As measured, Sr2CaMoO6 (P21/c) has a volume of 13.79 Å³/atom (diffraction). Calculations on Sr2CaMoO6 [P21/c] with GGA-PBE yield a mean atomic volume of 14.1 Å³ per atom.

Calculations on dolomite-type TmCrB2O6 with GGA-PBE (remark: 4f moments left out) yield a net magnetic moment μ of 0.00 μB/atom.

With r2SCAN+rVV10, we obtain for VBe2N3 [P-3m1, No. 164] a mean atomic volume of 8.0 Å³ per atom.

Calculations on MnNiS2 [R3m, No. 160] with r2SCAN+rVV10 yield a formation energy per atom of -0.70 eV/atom.

With HSE, we obtain for ZnS2O7 [C2, No. 5] a theoretical smallest valence-to-conduction band separation at the same k-point of 6.94 eV, a theoretical density of 2.50 g cm⁻³ and a signed distance to the hull of all other phases (positive above) of 38 meV/atom.

Calculations on NaBC5 [Pm, No. 6] with r²SCAN yield a Young's modulus of 193 GPa.

When InAgTe2 (I-42d) is measured, the volume is 33.02 Å³/atom (diffraction). Calculations on InAgTe2 [P-4m2, No. 115] with r2SCAN+rVV10 yield a mean atomic volume of 33.4 Å³ per atom.

Calculations on CsNbN2 [Fd-3m] with r2SCAN+rVV10 yield a theoretical density of 4.83 g cm⁻³, a signed distance to the hull of all other phases (positive above) of 16 meV/atom and an energy of cohesion of 5.33 eV/atom.

In experiments on Mo3Si (Pm-3n), the formation enthalpy is -125.2 kJ/mol, or -0.3244 eV/atom (298 K, combustion calorimetry). With r²SCAN, we obtain for A15 Mo3Si [Pm-3n, No. 223] a formation energy per atom of -0.33 eV/atom.

With GGA-PBE, we obtain for MnTa [Pm-3m, No. 221] a theoretical band gap Eg of 0.00 eV.

Calculations on CoRhSi2 [P21] with r2SCAN+rVV10 yield a mean atomic volume of 11.7 Å³ per atom.

Calculations on Mn2AgF5 [Imm2, No. 44] with r2SCAN+U yield a net magnetic moment μ of 0.00 μB/atom.